{"compound": "ordered In0.5Ga0.5Se", "space_group": "P6_3mc", "method": "optB88-vdW", "remark": "doubtful: it includes the strain energy of another functional's geometry", "formation energy [eV per atom]": -0.55}
{"compound": "Zn2Zr4NiPdIn2", "space_group": "Amm2", "method": "SevenNet-l3i5 (machine-learned potential)", "remark": "doubtful: it relaxed to a cell whose proportions differ from the given one's by over 8%", "elastic Debye temperature [K]": 213.0}
{"compound": "RbC8 (rubidium graphite)", "space_group": "P6/mmm", "system": "(10-10) surface plane, 17.2 Å thick layer", "method": "PBE", "density of states within about 0.2 eV of the Fermi level [states/eV per atom]": 0.368}
{"compound": "LiAu3", "space_group": "Pm-3m", "system": "Pd atom occupying a Li lattice site (Pd_Li), 25% Pd doping", "method": "r2SCAN", "density of states within about 0.4 eV of the Fermi level [states/eV per atom]": 0.277}
{"compound": "Mo3NbSe5Te3", "space_group": "P3m1", "method": "r2SCAN", "remark": "doubtful: it includes the strain energy of another functional's geometry", "formation energy [eV per atom]": -0.61}
{"compound": "Pb3SSeTe", "space_group": "I4mm", "system": "(100) surface plane, 6.5 Å thick layer", "method": "HSE06", "calculated band gap [eV]": 0.90}
{"compound": "Ta2O5 (ditantalum pentoxide)", "space_group": "Pmmn", "system": "(010) surface plane, 19.5 Å thick layer", "method": "PBEsol", "mean distance to the nearest neighbour [Å]": 1.929, "distance between the film's outermost nuclei [Å]": 17.50, "shortest distance between two atoms [Å]": 1.879}
{"compound": "Bi2Mg2Ba", "space_group": "P-3m1", "system": "In atom occupying a Mg lattice site (In_Mg), biaxial ε∥ = +1.5% on (0001), 16.7% In", "method": "HSE06", "remark": "doubtful", "net spin moment of the cell [μB]": 0.250, "largest spin moment on one atom [μB]": 0.022}
{"compound": "HgCdSeTe", "space_group": "P3m1", "system": "(11-20) surface plane, 8.8 Å thick layer", "method": "r2SCAN", "remark": "doubtful: it includes the strain energy of another functional's geometry", "surface energy [J/m²]": 0.16}
{"compound": "BiSbTe3", "space_group": "P2/m", "method": "MACE-MPA-0 (machine-learned potential)", "remark": "doubtful: it includes the strain energy of another functional's geometry", "formation energy [eV per atom]": -0.21}
{"compound": "Au2GaInS6", "space_group": "P1", "method": "PET-MAD-S 1.6 (machine-learned potential)", "transverse speed of sound in a polycrystal [km/s]": 1.783, "elastic Debye temperature [K]": 207.0}
{"compound": "ordered PbS0.5Se0.5", "space_group": "P3m1", "system": "(11-20) surface plane, 4.2 Å thick layer", "method": "TPSS", "electron affinity [eV]": 3.30}
{"compound": "monoclinic hafnium(IV) oxide", "space_group": "P2_1/c", "system": "(010) surface plane, 5.2 Å thick layer", "method": "HSE06@PBE", "calculated smallest direct gap [eV]": 3.457, "experiment": "bulk HfO2 (monoclinic, P21/c): smallest direct gap 5.61 eV (powder, 300 K, diffuse reflectance)"}
{"compound": "V3Ta3B4", "space_group": "P2/m", "system": "N atom occupying a B lattice site (N_B) (site 1 of 2), 25% N doping", "method": "r2SCAN+D3(BJ)-ATM+SOC", "remark": "doubtful: the average over energy may be far from the value at the Fermi level itself, and can even change the other way", "density of states within about 0.4 eV of the Fermi level [states/eV per atom]": 0.344}
{"compound": "zinc-blende indium mononitride", "system": "(110) surface plane, 7.1 Å thick layer", "method": "WC", "remark": "doubtful: it includes the strain energy of another functional's geometry", "surface energy [J/m²]": 1.38}
{"compound": "scheelite-type lead molybdenum oxide", "system": "(001) surface plane, 12.0 Å thick layer", "method": "PBEsol", "electron affinity [eV]": 4.49}